First-principles data

r²SCAN predicts that Ba2Pt3CuSn4 (P-4m2) (+1.5% uniaxial strain along [001]) has a cell parameter a of 4.726 angstrom, a c-axis lattice parameter of 10.84 angstrom, a density of 9.593 g/cm3, a ⟨dNN⟩ of 2.882 angstrom, a shortest Sn–X distance (X in the first shell) of 2.698 angstrom and a distance from tin to the furthest atom in its first coordination sphere of 2.755 angstrom.

HSE06 predicts that BaCrO4 (I41/a) (at 5 GPa) has a cell parameter a of 5.223 angstrom, a c-axis lattice parameter of 12.94 angstrom, a density of 4.767 g/cm3, a ⟨dNN⟩ of 1.804 angstrom, a shortest Ba–X distance (X in the first shell) of 2.704 angstrom and a distance from barium to the furthest atom in its first coordination sphere of 2.737 angstrom. In experiments on BaCrO4 (Pnma) at ambient pressure, the density is 4.5 g/cm³ (288 K, printed as specific gravity).

GGA-PBEsol predicts that TiMnCo2 (P4/mmm) has a cell parameter a of 3.972 angstrom, a c-axis lattice parameter of 3.008 angstrom, a density of 7.722 g/cm3 and a ⟨dNN⟩ of 2.491 angstrom.

r²SCAN predicts that VSe (P63/mmc) (+1% biaxial strain in the (0001) plane) (remark: not the ground state) has a cell parameter a of 3.827 angstrom, a c-axis lattice parameter of 6.153 angstrom, a density of 5.529 g/cm3, a ⟨dNN⟩ of 2.692 angstrom, a shortest V–X distance (X in the first shell) of 2.692 angstrom and a distance from vanadium to the furthest atom in its first coordination sphere of 3.077 angstrom. Experimentally, unstrained VSe (NiAs type, P63/mmc) has a = 3.66, c = 5.95 Å.

GGA-PBEsol predicts that PtCu5 (Cmmm) (at 5 GPa) has a cell parameter a of 3.639 angstrom, a b lattice parameter of 10.68 angstrom, a c-axis lattice parameter of 3.614 angstrom, a density of 12.12 g/cm3, a ⟨dNN⟩ of 2.507 angstrom and a Pt-site bond length averaged over the 12 nearest neighbours of 2.569 angstrom.

r²SCAN predicts that MgCd5ZnTe7 (R3m) (-2% uniaxial strain along [11-20]) has a cell parameter a of 4.588 angstrom, a c-axis lattice parameter of 79.08 angstrom, a density of 5.419 g/cm3, a ⟨dNN⟩ of 2.780 angstrom, a shortest Te–X distance (X in the first shell) of 2.649 angstrom and a distance from tellurium to the furthest atom in its first coordination sphere of 2.837 angstrom.

rVV10 predicts that Sn2Te3 (R-3m) has a cell parameter a of 4.354 angstrom, a c-axis lattice parameter of 61.66 angstrom, a density of 6.105 g/cm3, a ⟨dNN⟩ of 3.042 angstrom, a shortest Sn–X distance (X in the first shell) of 2.995 angstrom and a distance from tin to the furthest atom in its first coordination sphere of 3.425 angstrom.

HSE06 predicts that Mg2PN3 (Cmc21) has a cell parameter a of 9.701 angstrom, a b lattice parameter of 5.641 angstrom, a c-axis lattice parameter of 4.693 angstrom, a density of 3.145 g/cm3, a ⟨dNN⟩ of 1.774 angstrom and a shortest P–X distance (X in the first shell) of 1.611 angstrom. When Mg2PN3 (Cmc21) is measured, a = 9.705 Å (powder X-ray diffraction, on the paper's own axes).

r²SCAN gives HfTiIr4Zn2 (I-4m2) (+1.6% biaxial strain in the (001) plane) a cell parameter a of 6.272 angstrom, a c-axis lattice parameter of 12.21 angstrom, a density of 15.57 g/cm3, a ⟨dNN⟩ of 2.666 angstrom, a shortest Zn–X distance (X in the first shell) of 2.662 angstrom and a distance from zinc to the furthest atom in its first coordination sphere of 3.136 angstrom.

r²SCAN gives Nb11Ru (Immm) (-1.5% uniaxial strain along [010]) a cell parameter a of 4.686 angstrom, a b lattice parameter of 6.457 angstrom, a c-axis lattice parameter of 13.81 angstrom, a density of 8.923 g/cm3, a ⟨dNN⟩ of 2.785 angstrom and a shortest Nb–X distance (X in the first shell) of 2.765 angstrom.

r²SCAN predicts that YIr2Si2 (P4/nmm) (+2.4% uniaxial strain along [001]) has a cell parameter a of 4.079 angstrom, a c-axis lattice parameter of 10.06 angstrom, a density of 10.51 g/cm3, a ⟨dNN⟩ of 2.555 angstrom, a shortest Si–X distance (X in the first shell) of 2.405 angstrom and a distance from silicon to the furthest atom in its first coordination sphere of 2.428 angstrom. Measurements on unstrained YIr2Si2 (P4/nmm) find a = 4.094, c = 9.686 Å (powder XRD).

HSE06 gives chalcopyrite CdSnP2 (I-42d) (+1.5% biaxial strain in the (001) plane) a cell parameter a of 6.021 angstrom, a c-axis lattice parameter of 11.38 angstrom, a density of 4.716 g/cm3, a ⟨dNN⟩ of 2.542 angstrom, a shortest Cd–X distance (X in the first shell) of 2.600 angstrom and a distance from cadmium to the furthest atom in its first coordination sphere of 2.600 angstrom. In the lab, unstrained CdSnP2 (chalcopyrite, I-42d) shows a = 5.9, c = 11.518 Å (298 K) and a density of 4.853 g/cm³ (X-ray).